Computed values

Task: estimate the r2SCAN+U result for MgCrSi4O10 (P4/ncc).
Answer: cell volume per atom 12 A^3/atom

Q: What does r²SCAN give for the (011) surface of RaZn2O3 (Immm)?
A: The γ_surf is 0.7 J/m2.

Task: estimate the r2SCAN, harmonic result for pyrochlore Lu2V2O7 (element: Lu).
Answer: lowest Γ-point optical phonon frequency (r2SCAN, negative if imaginary) -65 1/cm, maximum Γ-point phonon frequency ω_max (r²SCAN, no non-analytic term correction) 721 1/cm, min. cell-doubling phonon freq. (r2SCAN, imaginary as negative) -180 1/cm, wavenumber of the largest imaginary mode at the r²SCAN level (written as negative, 0 if absent) -180 1/cm and r²SCAN maximum phonon frequency ω_max 745 1/cm

Q: What does Ziman's formula (on r2SCAN's electron-phonon coupling, with PBEsol's spin-orbit correction) give for Y3Hf2N4 (C2/m)?
A: The (1/ρ)(dρ/dT) of the phonon-limited resistivity at 300 K in r2SCAN with any SOC correction is 0.422 % per K.

Task: estimate the r²SCAN result for MnPt5 (151) (Cmmm).
Answer: vacuum work function 5.2 eV

Task: estimate the r²SCAN result for GaTa4Te4Se4 (F-43m).
Answer: minimum plasma energy over polarizations 0.53 eV, intermediate-to-maximum principal plasma frequency ratio 1, planar-surface αs 66 %, T_vis (daylight, 200 nm thick film) 1 %, −ε1/ε2 at 555 nm 0.00 and reflectance (555 nm) 31 %

Task: estimate the r²SCAN result for LaZrPd6 (P4/mmm).
Answer: density ρ 10.46 g/cm3, energy relative to competing phases 5 meV per atom, cohesion energy 5.10 eV/atom and total DOS at the Fermi energy 0.20 per eV per atom

Q: What does r2SCAN's bands fitted to HSE06's (with spin-orbit coupling) give for CsK(BH4)2 (R-3m)?
A: The band gap used in the calculation (HSE06 with spin-orbit coupling) is 6.98 eV.

Q: What does r2SCANh give for Tl2SnO3 (Pnma)?
A: The cell volume per atom is 17 A^3/atom.

Q: What does r²SCAN give for Mn4Co5Ga (0001) (R-3m)?
A: The γ_surf is 2.3 J/m2.

Q: What does the Boltzmann equation for a metal (on r2SCAN's electron-phonon coupling, with PBEsol's spin-orbit correction) give for AcPtGe3 (I4mm)?
A: The electronic mean free path ℓ at T = 300 K from r²SCAN, with any spin–orbit coupling correction included is 10.8 nm, the resistivity due to electron-phonon scattering at 300 K is 19.17 μΩ cm, the electrical resistivity of a square nanowire 8 nm wide at 300 K (r2SCAN, with any SOC correction) is 28.3 μΩ cm, the electron Drude lifetime τD at T = 300 K from r2SCAN, with spin–orbit correction if any is 11.4 fs, the resistivity anisotropy ρ_max/ρ_min (r2SCAN, with any spin-orbit correction) is 2.83 and the minimum over directions of the phonon-limited resistivity ρ at 300 K (r2SCAN, with SOC correction if any) is 15.04 μΩ cm.

Task: estimate the r2SCAN+rVV10 result for the (110) surface of As4S4 (C2/c).
Answer: γ_surf 0.2 J/m2

Q: What does r²SCAN give for Cu2CdSnTe2S2 (C2) (carriers: holes, per-atom: 0.05)?
A: The r2SCAN Tc for p-type doping of 0.05 holes per atom is 0.0 K, the superconducting Tc from an anisotropic r2SCAN calculation at a hole concentration of 0.05 per atom is 0.0 K, the r2SCAN λep at a hole doping of 0.05 h⁺/atom is 0.191 and the r2SCAN ωln for hole doping of 0.05 per atom is 10.8 meV.

Q: What does r²SCAN give for InGeTe3 (R-3)?
A: The static relative permittivity is 17.

Task: estimate the r²SCAN result for Y3GeO7 (C2221).
Answer: enthalpy of formation -3.1 eV/atom

Task: estimate the phonons at Γ and the response to a field (r2SCAN+rVV10) result for Sn2SiTe6 (C2/c) (temperature: 600, bands: hse06, carriers: holes, doping: 19).
Answer: ε_static as supplied to AMSET 14.5 and effective energy of the polar optical phonons 11 meV

Task: estimate the r²SCAN result for In2ZrSe3 (P21/m).
Answer: electronic contribution to the dielectric constant from r2SCAN 11.97

Task: estimate the G0W0@r2SCAN result for Pt2In3 (P-3m1).
Answer: inelastic lifetime τ of 2 eV electrons in the G0W0 approximation 16.9 fs, inelastic mean free path (IMFP) of 2 eV electrons from G₀W₀ 13.6 nm, inelastic mean free path (IMFP) of 5 eV electrons from G₀W₀ 3.5 nm, G0W0 hole lifetime at 2 eV 15.5 fs and hole IMFP at 2 eV (G0W0) 8.6 nm

Q: What does Boltzmann equation in PET-MAD, on a structure that the potential relaxed and DFT didn't give for rock-salt MgS (Fm-3m) (temperature: 300)?
A: The ratio of coherences' conductivity κC to total lattice thermal conductivity at 300 K (Boltzmann equation, machine-learned force field) is 1.00 %, the MLIP-BTE ratio of four-phonon to total scattering for heat-conducting modes at T = 300 K is 20.2 %, the κ-weighted median phonon MFP (MLIP, BTE, 300 K) is 20.2 nm, the lattice thermal conductivity along the a axis at 300 K from the Boltzmann transport equation with a machine learning interatomic potential is 17.80 W/mK, the lattice thermal conductivity along the b axis at 300 K from the Boltzmann transport equation with a machine-learning potential is 17.80 W/mK and the lattice thermal conductivity along [001] at 300 K obtained by solving the BTE with MLIP force constants is 17.80 W/mK.

Q: What does HSE06 give for HoOF (R-3m) (remark: 4f levels left out)?
A: The calculated energy gap is 6.8 eV.

Task: estimate the Ziman's formula (on r2SCAN's electron-phonon coupling, with PBEsol's spin-orbit correction) result for Sc4BiS2 (Cmcm).
Answer: phonon-limited TCR at 300 K 0.368 % per K

Q: What does r2SCAN+rVV10 give for 2H-MoSe2 (P63/mmc)?
A: The enthalpy of formation is -0.7 eV/atom.
In the lab, it shows a formation enthalpy of -0.8098 eV/atom (298 K, fluorine combustion calorimetry).

Q: What does r²SCAN give for Tb3Pt4Ga7 (C2/m) (remark: 4f levels left out)?
A: The calculated energy gap is 0.0 eV.

Q: What does r²SCAN give for Nd2Si2O7 (C2/m)?
A: The modulus of rigidity (G) is 40 GPa and the E is 109 GPa.
Measurements on Nd2Si2O7 (type A, P41) find a Young's modulus of 153 GPa (ceramic, 300 K, nanoindentation).

Q: What does r2SCAN, with independent particles give for Ag8Zn2Ga (C2/m)?
A: The imaginary refractive index k of the film at 193 nm is 1.29, the thin-film refractive index (n) at λ = 193 nm is 1.07 and the thickness needed to block 193 nm light to OD 3 is 87 nm.

Task: estimate the r²SCAN result for Li3Mn2(P2O7)2 (P1).
Answer: largest local moment 4.06 Bohr magnetons, saturation magnetic polarisation Js 0.39 T and magnetic energy difference ΔE = E_other − EFM (lowest-energy other order) 2 meV per magnetic atom

Q: What does r²SCAN give for BaPd2In2 (P4/nmm)?
A: The cell volume per atom is 25 A^3/atom.

Q: What does r²SCAN give for TaNb4C4 (I4/m)?
A: The ρph(300 K) along the best-conducting direction (r2SCAN) is 30.37 μΩ cm.

Task: estimate the r²SCAN result for Tb2Rh4In3 (Cmce) (remark: 4f moments left out).
Answer: magnetic moment 0.0 μB/atom

Q: What does an independent-particle absorption spectrum (r2SCAN+rVV10, shifted to G0W0's gap) give for Sr3AlSb3 (Cmce) (remark: 0.43 eV above the gap)?
A: The absorption onset (α = 1 μm⁻¹) is 1.78 eV.

Task: estimate the HSE06 result for CaAl4O7 (Pnma).
Answer: calculated smallest direct gap 5.77 eV

Q: What does HSE06 give for TlBiP2Se6 (P21/c)?
A: The calculated smallest direct gap is 1.94 eV.